First-principles data

As measured, unstrained CaF2 (Fm-3m) has a volume of 13.58 Å³/atom (diffraction). We ran LDA on calcium difluoride (Fm-3m, cubic) (under biaxial strain of +2% in the (110) plane) and found that its mean atomic volume is 13.2 A^3/atom.